Computed values

Task: estimate the r2SCAN+D4 result for cinnabar (HgS) (space group P3221).
Answer: V/N 24 A^3/atom
In experiments on it, the volume is 23.55 Å³/atom (diffraction).

Task: estimate the HLE17 result for barium aluminum tantalate (space group Fm-3m, cubic) (remark: doubtful).
Answer: electron effective mass 1.25 mₑ

Task: estimate the HSE06 hybrid DFT result for BaSrAl4S4Se4 (space group C222) (at 4 GPa).
Answer: min. optical phonon freq. at Γ (imag. as negative) 32.70 cm⁻¹

Q: What does DFT-LDA give for Au2YSi2 (space group I4/mmm, tetragonal) (on the lattice of YFe2Si2)?
A: The density of states within about 0.2 eV of the Fermi energy is 0.209 states/eV per atom.

Task: estimate the r2SCAN+rVV10 result for SnPb2MgTe3S (space group Pm, monoclinic).
Answer: V/N 30 A^3/atom

Q: What does vdW-DF2 give for MgTlInZnF6 (space group F-43m)?
A: The V/N is 15 A^3/atom.

Task: estimate the DFT-LDA result for hydrogen (space group I4/mmm, tetragonal) (at 2 GPa).
Answer: min. optical phonon freq. at Γ (imag. as negative) 258.0 cm⁻¹

Q: What does GGA-PBEsol give for CuLaC2 (space group Amm2, orthorhombic)?
A: The V/N is 14 A^3/atom.